Computed values

[PW91] Pb5SSe4 (space group I4/mmm), (110) surface, 6.1 Å film (remark: doubtful: it includes the strain energy of another functional's geometry): E_surf = 0.17 J m-2
[GGA-PBEsol] Ge2CSi5 (space group Pm, #6): calculated E_g = 0.00 eV
[r²SCAN] SnC (tin carbide) (space group P63mc, #186), substitutional B on the C site (site 2 of 3), 1-in-24 replacement: calculated highest occupied to lowest unoccupied eigenvalue gap = 0.000 eV
[WC] PtNiGe2 (platinum nickel germanide) (space group Pmn21, #31), (100) face, film thickness 7.2 Å (remark: doubtful: it includes the strain energy of another functional's geometry): E_surf = 1.49 J m-2
[PBEsol+D3(BJ)] SiSSe (space group P3m1, #156), freestanding sheet, 2L: calculated smallest valence-to-conduction band gap at the same k-point = 1.172 eV
[GGA-PBE] InGaAlAs3 (indium gallium aluminum arsenide) (space group Imm2, #44), (010) face, film thickness 8.3 Å: E_surf = 0.55 J m-2
[WC] W2MoS6 (tungsten molybdenum sulfide) (space group Cm, #8), freestanding sheet, 2L (remark: doubtful): electron affinity = 4.08 eV
[HSE06+D3(BJ)] Ag2O (silver oxide), (111) surface slab, approximately 11 Å thick, with Se on the outermost O sites: calculated E_g = 1.75 eV
[GGA-PBE] CdZn5S6 (cadmium zinc sulfide) (space group P3m1, #156), neutral S vacancy defect (site 4 of 6), 36-atom supercell: mean radial shift ⟨Δr⟩ of the defect's first neighbours (negative if inward) = -0.083 Å, max. displacement of host atoms = 0.785 Å
[r2SCAN+rVV10] rhombohedral antimony selenide, freestanding sheet, 3L: calculated E_g = 0.26 eV; vs experiment: bulk Sb2Se3 (orthorhombic, Pnma): band gap = 1.2 eV (0 K, approximate)
[mBJ] HfVO4 (hafnium vanadium oxide) (space group Pmn21, #31), neutral Hf on the vanadium site, 24-atom supercell: calculated highest occupied to lowest unoccupied eigenvalue gap = 2.296 eV
[r2SCAN+D3(BJ)] NbWMo2Se8 (space group P-6m2), As substituting for Se (site 4 of 4), 1 in 24: near-Fermi-level density of states (DOS, window half-width ≈ 0.4 eV) = 0.324 states/eV per atom
[GGA-PBEsol] cubic Laves phase SrPd2 (space group Fd-3m): near-Fermi-level density of states (DOS, window half-width ≈ 0.4 eV) = 0.460 states/eV per atom
[GGA-PBE] B1 aluminum nitride: enthalpy of formation = -1.18 eV per atom; vs experiment: AlN (hexagonal, P63mc): formation enthalpy = -318 kJ/mol (298 K)
[PBE+D3(BJ)] HfVS4 (hafnium vanadium sulfide) (space group P2/m, #10), freestanding sheet, 1 monolayer: near-Fermi-level density of states (DOS, window half-width ≈ 0.2 eV) = 0.462 states/eV per atom, spin polarization near E_F = 90.94 %, largest on-site spin moment = 1.031 Bohr magnetons
[GGA-PBEsol] Si3Sn2Ge (space group Cm, #8) (remark: doubtful: the gap is so narrow that the bands may be crossed or inverted): calculated E_g = 0.12 eV
[r²SCAN] pyrite-type HAlO2: lattice parameter a = 4.755 Å
[HSE] Cs2PtH3F3 (110) (space group Fmm2, #42), film thickness 12.4 Å: electron affinity = 2.44 eV
[GGA-PBE] Ru4Ge3Si (space group R3), Ga substituting for Si, 1 in 4 (remark: doubtful: it includes the strain energy of another functional's geometry): substitution energy E_sub = 0.61 eV
[GGA-PBE] polar orthorhombic hafnium oxide (space group Pca21, #29): V/N = 11.4 A^3/atom; vs experiment: HfO2 (P21/c): volume = 11.53 Å³/atom (diffraction)
[rev-vdW-DF2] CdZnSe2 (space group P3m1), (11-20) surface, 8.3 Å film (remark: doubtful: it includes the strain energy of another functional's geometry): E_surf = 0.35 J m-2
[optB88-vdW] BiSbSeTe2 (space group R3m, #160) (remark: doubtful: it includes the strain energy of another functional's geometry): enthalpy of formation = -0.21 eV per atom
[SevenNet-0 (machine-learned potential)] Bi2FeRuO6 (bismuth iron ruthenium oxide) (space group R3, #146): bulk elastic modulus = 84 GPa
[HSE] InTe (indium monotelluride) (space group P63/mmc, #194), freestanding sheet, 3L: calculated smallest valence-to-conduction band gap at the same k-point = 1.434 eV; vs experiment: InTe (P63/mmc): band gap = 1.8 eV (film, 2 layers, scanning tunnelling spectroscopy)